First-principles data

Pr₂CrSbAs (P6₃/mmc, #194) by PBE -> E_form -0.77 eV atom⁻¹
wurtzite-derived zinc silicon nitride, under 10 GPa by r2SCAN -> lattice parameter along the a axis 5.161 Å, b lattice parameter 6.167 Å, cell length c 4.959 Å, crystal density 5.112 g/cm³, average nearest-neighbour interatomic distance 1.790 Å, shortest bond length from Zn to its first coordination sphere 1.997 Å; vs measured: ZnSiN2 (Pna21): a = 5.246, b = 6.28, c = 5.022 Å (powder XRD, on the paper's own axes)